First-principles data

[SevenNet-l3i5 (machine-learned potential)] zinc-blende AlSb: mean atomic volume = 30.3 Å³/atom; vs experiment: volume 28.86 Å³/atom (diffraction)
[PET-OMat-S (machine-learned potential)] Ta2NbSi6 (C222) (remark: without LO-TO splitting): highest optical phonon frequency at Γ = 394 cm^-1
[rev-vdW-DF2] 2H-MoTe2 (P6_3/mmc), 2D sheet, 3-layer-thick film: directionally averaged hole effective mass (harmonic mean) = 1.972 m0
[rev-vdW-DF2] ordered Hf0.5Zr0.5N(001) surface (I4_1/amd), 4.6 Å thin film: density of states N(E) averaged over approximately EF ± 0.2 eV = 0.501 states/eV per atom
[PET-OMAD-S (machine-learned potential)] ordered Ta0.5Nb0.5P(010) surface (Pc), 18.7 Å thin film: E_surf = 2.42 J/m²
[optB88-vdW] ordered In0.75Al0.25N (Cm), silicon substituting for nitrogen (site 3 of 4), site fraction 1/16 (remark: doubtful): total spin moment per cell = 0.092 μ_B, largest local spin magnetic moment μ_spin = 0.038 μ_B
[PBE0@PBE] W4S7Se (Pm): calculated widest gap in the density of states around EF = 2.027 eV, calculated occupied-unoccupied gap = 2.027 eV
[r2SCAN] W2MoSi6(010) surface (Fmmm), 7.9 Å thin film: WF = 4.60 eV
[HSE06] high-temperature LaBO3(010) surface, 5.1 Å thin film: calculated lowest direct bandgap = 5.300 eV
[PBE] Li2TaNbO6 (Amm2), tungsten substituting for tantalum, site fraction 1/4: calculated widest gap in the density of states around EF = 2.790 eV, calculated occupied-unoccupied gap = 0.485 eV
[PBE] HfZrCN(010) surface (P2_1/m), 8.1 Å thin film (remark: doubtful: it includes the strain energy of another functional's geometry): E_surf = 3.15 J/m²
[PBEsol] GeBiTe2 (R-3m): ΔHf = -0.06 eV/atom
[LAK] Cu3ZnO4 (Pmmm): density of states N(E) averaged over approximately EF ± 0.4 eV = 0.694 states/eV per atom
[PBEsol] GeS (R3m), neutral germanium-on-sulfur antisite, 32-atom supercell: average outward displacement of the defect's nearest neighbors = -0.045 Å, maximum atomic displacement in the host lattice = 0.093 Å
[r2SCAN+D3(BJ)] tetragonal Na3PS4 (P-421c) (remark: doubtful: it includes the strain energy of another functional's geometry): ΔHf = -1.13 eV/atom
[PBE] Pd2GeSi (Pmn21), (100) surface, 5.2 Å film: density of states N(E) averaged over approximately EF ± 0.2 eV = 0.401 states/eV per atom
[HSE06+D3(BJ)-ATM] InSc3N4 (Pmm2), neutral In-on-Sc antisite (site 2 of 3), 32-atom cell: calculated widest gap in the density of states around EF = 2.336 eV, calculated occupied-unoccupied gap = 2.336 eV
[PBE] ordered Mg0.2Zn0.8O (I-4), neutral vacancy on the zinc sublattice, 30-atom supercell: calculated widest gap in the density of states around EF = 1.599 eV, calculated occupied-unoccupied gap = 0.000 eV; vs experiment: Mg0.2Zn0.8O (wurtzite, P63mc): band gap 3.58 eV (film, 300 K, UV-Vis transmittance and reflectance)
[r2SCAN] HfZr2N2 (P2/m): mean interatomic distance between hafnium and its 3 nearest neighbouring atoms = 2.256 Å, mean interatomic distance between zirconium and its 3 nearest neighbouring atoms = 2.302 Å
[PBEsol] InGa2AlO6 (Cm): mean atomic volume = 11.1 Å³/atom
[rev-vdW-DF2] PbSnSe3 (R3m), sheet, 1 layer: density of states N(E) averaged over approximately EF ± 0.2 eV = 0.370 states/eV per atom
[GFN1-xTB (tight binding)] ZrPt3SeS7, 2D sheet (remark: doubtful: the cell and its end members may not have kept one structure): ΔE_mix vs. isostructural 2D Pt4SeS7 and 2D Zr4SeS7 = -113.1 meV atom⁻¹
[optB88-vdW] Si3CGe2 (P3m1), neutral vacancy on the carbon sublattice, 24-atom supercell: density of states N(E) averaged over approximately EF ± 0.4 eV = 0.189 states/eV per atom
[PBEsol] rock-salt CaO (Fm-3m), (001) surface, 14.3 Å film: E_surf = 0.72 J/m²; vs experiment: CaO (Fm-3m): mean surface energy 1.31 J/m² (296 K, total surface energy, heat of solution)
[r2SCAN] Zr3Al, (0001) thin film, approx. thickness 10 Å, Na instead of the outermost Zr: WF = 3.20 eV
[PBEsol] IrPtGeSi (Pmn21), (100) surface, 5.4 Å film: calculated band gap Eg = 0.00 eV
[PET-MAD-S 1.6+D3(BJ) (machine-learned potential)] ordered GaP0.75As0.25 (Amm2): mean atomic volume = 20.5 Å³/atom
[PBEsol] Pt4Pd (C2/m): shortest interatomic distance = 2.738 Å
[LDA] InAlS3(10-10) surface (P6_3/mmc), 13.5 Å thin film: E_surf = 0.52 J/m²
[PBEsol] Pd (Fm-3m), In substituting for Pd, 1 in 27: density of states N(E) averaged over approximately EF ± 0.4 eV = 1.525 states/eV per atom
[LDA] beta-Zr2N2S(11-20) surface, 7.1 Å thin film: ⟨dNN⟩ = 2.164 Å, z_max − z_min of the slab's atomic positions = 6.697 Å, shortest interatomic distance = 2.036 Å
[PBEsol] HfSnO4 (P-3m1), nitrogen substituting for oxygen (next to 3 Sn), site fraction 1/16: total spin moment per cell = 1 μ_B, largest local spin magnetic moment μ_spin = 0.683 μ_B